Computed values

Within r2SCAN+D4, TiNb2 in #164 is found to have a calculated density of 7.35 g cm⁻³, a formation energy ΔE_cp relative to the most competing phases of 15 meV/atom and a N(E_F) of 1.37 per eV per atom.
Within DFT (r2SCAN), LiSc3O3N in #221 is found to have a cell volume per atom of 10.5 Å^3/atom.
Mg4GeTe5 in #166 was studied in r2SCAN+rVV10, where its net magnetization equals 0.00 μB per atom.
ScGeTe in P4/nmm was studied in anisotropic Eliashberg theory in r2SCAN, where its superconducting transition temperature from anisotropic Eliashberg theory with the r2SCAN functional equals 4.8 K.
Within r2SCAN+rVV10, the (310) surface of (O2)NbF6 in Immm (remark: perhaps lowered by a distortion) is found to have a specific surface energy of 0.12 J/m^2.
Within DFT (r2SCAN), K3Ba4AgHf4Ta4O24 in #215 is found to have a shear elastic modulus of 113 GPa and a modulus of elasticity of 283 GPa.
ErZr3Ru4 in Im-3m was studied in r2SCAN+U, where its shear elastic modulus equals 92 GPa and its modulus of elasticity equals 234 GPa.
Sr4La4Al6WSiO24 in #65 was studied in hybrid DFT (HSE06), where its highest Γ-point phonon frequency without LO–TO splitting (HSE06) equals 940 cm-1.
Within DFT (r2SCAN), Ta2OsIrSi2 in #26 is found to have a calculated band-gap energy of 0.00 eV.
The (100) surface of Mg2Pd2GeTe in P-4m2 was studied in r2SCAN+rVV10, where its WF equals 4.91 eV.
Within DFT (r2SCAN), Th3PaC4 in #166 is found to have a calculated band-gap energy of 0.00 eV.
MgGa(CN2)2(OH) in #1 was studied in r2SCANh, of the electrons alone, at long wavelengths, where its birefringence Δn equals 0.472 and its index of refraction (n) equals 1.837.
Gd2O3 in C2/m was studied in DFT (r2SCAN) (remark: without LO-TO splitting), where its highest Γ-point phonon frequency equals 601 cm-1. Measurements on Gd2O3 (Ia-3) find a highest zone-centre phonon of 569 cm⁻¹ (powder, Raman).
a TlPbZrTaO6(01-12) slab in #160 was studied in DFT (r2SCAN), where its specific surface energy equals 0.83 J/m^2.
Within DFT (r2SCAN), Ce2Lu10Pt3Al2Sn7O42 in #164 is found to have a calculated band-gap energy of 0.48 eV.
Within Boltzmann equation in r2SCAN, LiBO2 in #33 (temperature: 300) is found to have a κ_l,avg at T = 300 K (r²SCAN) of 36.5 W/m·K, a worst-direction phonon thermal conductivity k_ph at 300 K (Boltzmann transport, r2SCAN) of 32.63 W/m·K, a κ_L anisotropy (max/min) at 300 K from the r²SCAN phonon BTE of 1.19, an average relative linewidth ⟨Γ/ω⟩ at 300 K from the r2SCAN phonon Boltzmann equation of 0.60 % and a relative coherence contribution to the lattice thermal conductivity at 300 K (BTE, r2SCAN) of 1.00 %.
Ga2Al4Sb3As3 in #122 was studied in r2SCAN+rVV10, where its calculated band-gap energy equals 1.32 eV.
CdBe3Te4 in #121 (carriers: holes) was studied in PBEsol, with the gap widened to HSE06's, where its electronic dielectric constant with a scissor shift to the HSE06 band gap equals 7.1 and its total (electronic + ionic) dielectric constant with the gap shifted to that of HSE06 equals 8.9.
BiV3O9 in #15 was studied in r2SCAN+rVV10, where its cell volume per atom equals 18.2 Å^3/atom.
Within G₀W₀@r2SCAN, BN in #223 is found to have a minimum direct G0W0 band gap (r2SCAN starting point) of 4.27 eV and a ΔE_g (direct minus fundamental, G0W0 from r²SCAN) of 0.00 eV. Experiment gives BN (hexagonal (h-BN), P63/mmc) a smallest direct gap of 6.4 eV (film, 300 K, photocurrent spectroscopy).
Within DFT (r2SCAN), Os3GaAlSi3 in #2 is found to have a cell volume per atom of 14.2 Å^3/atom.
Within r2SCAN+U, CuTa2O6 in #14 is found to have a shear elastic modulus of 71.2 GPa and a modulus of elasticity of 190 GPa.
The (211) surface of MgPdSn in F-43m was studied in DFT (r2SCAN), where its specific surface energy equals 1.08 J/m^2.
chalcopyrite BeSnN2 (temperature: 300) was studied in r2SCAN+rVV10, where its largest eigenvalue of κ_lat (r2SCAN, phonon BTE, T = 300 K) equals 29.03 W/m·K, its κ_L (avg., isotopically pure, 300 K, r2SCAN-BTE) equals 31.37 W/m·K, its four-phonon contribution to the total scattering rate of heat-carrying phonons at 300 K (BTE, r2SCAN) equals 1.7 %, its phonon MFP at 50% of cumulative κ_L at 300 K from the Boltzmann transport equation with r2SCAN equals 131.9 nm, its BTE-calculated LTC along the a axis at 300 K using r2SCAN equals 29.03 W/m·K and its lattice thermal conductivity along the b axis at 300 K (BTE, r2SCAN) equals 29.03 W/m·K.
MnGeO4 in #65 (pair: Ge Mn) was studied in a learned potential, where its lowest two-atom swap energy from a machine-learned potential (MLIP-relaxed cells, no DFT relaxation) equals 0.01 eV and its E(lowest other ordering) − E(crystal) from an ML potential (ML-relaxed cells without DFT relaxation, smallest cells only unless clearly negative in another) equals -9 meV/atom.
Mg2VO3 in #139 (temperature: 300, mass of: V, mass: 24.3) was studied in Boltzmann equation in r2SCAN, with V's mass set to 24.3 (remark: without scattering by spins), where its Tr(κ_ph)/3 at T = 300 K from the phonon Boltzmann equation at the r2SCAN level, with one atomic species assigned a different mass equals 34.25 W/m·K, its r2SCAN Boltzmann-transport lattice thermal conductivity κ_l along the best-conducting direction at 300 K after mass substitution on one element equals 38.96 W/m·K, its r2SCAN BTE phonon thermal conductivity κ_ph in the direction of poorest heat conduction at 300 K, with one element assigned a different mass equals 24.82 W/m·K, its κ_L,max/κ_L,min at 300 K (r²SCAN, BTE, mass of one element modified) equals 1.57, its direction-averaged κ_L at 300 K without isotope scattering (r2SCAN phonon BTE, modified atomic mass for one element) equals 36.31 W/m·K and its lattice thermal conductivity along the a axis at 300 K from the Boltzmann transport equation in r2SCAN with the atomic mass of one element changed equals 38.96 W/m·K.
Within DFT (r2SCAN), a Zr4CN3(01-11) slab in #164 is found to have a specific surface energy of 2.21 J/m^2.
Within r2SCAN+rVV10, NH4Na2Tl3Be2InAlF14 in #1 is found to have a cell volume per atom of 12.5 Å^3/atom.
Within AMSET without the carriers' screening of phonons (r2SCAN's bands fitted to HSE06's, with spin-orbit coupling), Ag3AuIn2Ga2Te8 in #81 (temperature: 900, bands: hse06, carriers: holes, doping: 19) is found to have an AMSET thermopower at 900 K for 10¹⁹ cm⁻³ hole doping of 401 μV K⁻¹, a p-type PF_max (AMSET, 900 K) of 17.2 μW/(cm K²), a (S²σ)_max for hole doping along the highest-PF axis (AMSET, T = 900 K) of 19.4 μW/(cm K²), a best-to-worst-axis S²σ ratio at 900 K from AMSET, at the hole concentration that maximises the best-axis S²σ of 1.5 and a p-type zT_max at 900 K for an assumed κ_lat of 0.98.
Within a photodiode's simulation (drift-diffusion, with HSE06's gap and AMSET on r2SCAN's bands), K3Na3Sc2In4O12 in #164 is found to have a photodiode cut-off frequency of 5.66 GHz, an efficiency-bandwidth product of 5.66 GHz, a saturation current density J_sat of 440.8 A/cm² and a photodiode quantum efficiency (QE) at 248 nm of 100 %.
Within r2SCAN, of the electrons alone, at long wavelengths, CeZr2GeO8 in I-42m is found to have a birefringence Δn of 0.050 and an index of refraction (n) of 2.321.
Within r2SCAN+rVV10, a SrZnO2(011) slab in #62 is found to have a specific surface energy of 1.40 J/m^2.